According to r2SCAN, monoclinic CdNa2Ge2S6 (Cc) has a V/N of 24.4 Å³ per atom. In the lab, it shows a volume of 23.93 Å³/atom (293 K, diffraction). At the r2SCAN level, Bi2Cu4S5 (R-3m) shows a normalized first moment of the occupied S 3p projected density of states about EF of -4.03 eV. According to r2SCAN, cubic Zr4GaS8 (F-43m) has a mean Bader charge on gallium atoms of 1.21 e, a mean Bader charge on zirconium atoms of 2.04 e and a mean Bader charge on sulfur atoms of -1.17 e. According to r2SCAN, orthorhombic Cu4ScY2Ge2Si2 (Immm) has a real part of the dielectric constant at a wavelength of 633 nm of 6.2 and an ε2 at 633 nm of 21. According to r2SCAN, LiGeF5 (C2/c) has a ΔE(VB1–VB2) of 0.00 eV. At the r2SCAN+rVV10 level, monoclinic DB-TTF (Cc) shows an energy above the hull (EAH) of 199 meV/atom, an E_coh of 5.24 eV per atom and a calculated density of 1.65 g/cm³. At the r2SCAN level, monoclinic Pd2Ni2Zr2HfSb4 (Pm) shows a V/N of 19.9 Å³ per atom. At the r2SCAN level, tetragonal Hg2Ca3 (P4/mbm) shows a 5d-projected electron count per Hg site in the occupied bands of 10 and a normalized first moment of the occupied Hg 5d projected density of states about EF of -7.69 eV. According to r2SCAN+U, rhombohedral MnW3P6O24 (R3) has a ΔHf of -2.33 eV per atom. At the r2SCAN + SOC level, trigonal NbTiYO6 (P-31c) shows a valence-band spin splitting of 0.00 meV, a valence-band spin-splitting constant of 0.00 eV Å, a magnitude of the conduction-band spin splitting of 0.00 meV and a coefficient α of the linear-in-k spin splitting in the conduction band of 0.00 eV Å. At the r2SCAN level, monoclinic RhY4 (Pm) shows a minimum Y–Rh interatomic distance of 2.73 angstrom. At the r2SCAN+U+rVV10 level, monoclinic manganese disulfate (C2/m) shows a calculated density of 3.23 g/cm³. At the r2SCAN level, orthorhombic Sn2Ru2La7 (Imm2) shows a total spin moment (SOC included) of 1.30 μB per formula unit. According to r2SCAN, tetragonal PdMg5 (P4/mmm) has a minimum Mg–Pd interatomic distance of 2.73 angstrom and a Mg–Mg nearest-neighbor distance of 2.96 angstrom. According to r2SCAN, cubic Ti7AlN8 (Fm-3m) has a reflectance at 450 nm of 14 %, a reflectance at 550 nm of 64 %, a reflectance at 633 nm of 79 % and a reflectance at 650 nm of 80 %. According to r2SCAN, monoclinic RuCu3Tl2F12 (C2/m) has an electron m* (∥ b) of 2.0 mₑ and an electron effective mass in a direction tilted 3 degrees from the a axis of 11 mₑ. At the r2SCAN+U level, tetragonal europium(II) chloride fluoride (P4/nmm) shows a mean Eu spin magnetic moment including the spin polarization it induces of 6.99 μ_B. At the r2SCAN level, tetragonal Ni2CoV (P4/mmm) shows a reflectance at 450 nm of 69 %, a reflectance at 550 nm of 67 %, a reflectance at 633 nm of 68 % and a reflectance at 650 nm of 68 %. At the r2SCAN+U level, rhombohedral TlFeS2O8 (R-3) shows an electric field gradient Vzz at Tl of 7.90 ×10²¹ V/m², an EFG asymmetry parameter η at the Tl site of 0.00, an electric field gradient Vzz at Fe of -0.27 ×10²¹ V/m², an EFG asymmetry parameter η at the Fe site of 0.24, an electric field gradient Vzz at S of -2.77 ×10²¹ V/m² and an EFG asymmetry parameter η at the S site of 0.00. According to r2SCAN+rVV10, Ge3Te2Se (P3m1) has an elastic stiffness C11 of 104 GPa, an elastic stiffness C12 of 23.6 GPa, an elastic stiffness C13 of 23.5 GPa, an elastic stiffness C33 of 41.0 GPa, an elastic stiffness C44 of 33.7 GPa and an elastic stiffness C14 of 21.7 GPa. According to r2SCAN shifted to the HSE06 gap, BaGeIrO6 (P312) has a RI at 589 nm (polarization ⊥ c) of 2.67 and a refractive index for 589 nm light polarised parallel to the c-axis of 2.26. According to r2SCAN, trigonal CuRaLiF6 (P312) has an electric field gradient Vzz at Cu of 0.71 ×10²¹ V/m², an EFG asymmetry parameter η at the Cu site of 0.01, a size of the Cu NMR quadrupolar coupling CQ of 3.79 MHz, a max. NQR freq. (Cu) of 1.89 MHz, an electric field gradient Vzz at F of 11.9 ×10²¹ V/m² and an EFG asymmetry parameter η at the F site of 0.08. At the r2SCAN level, tetragonal ZnCuZr4 (I422) shows an energy width ΔE of the hyperbolic window of 0.00 eV and a mean ε2 over 800–2500 nm (interband only, no Drude term) of 54. According to r2SCAN, monoclinic lithium boronitride has a K0 of 66 GPa.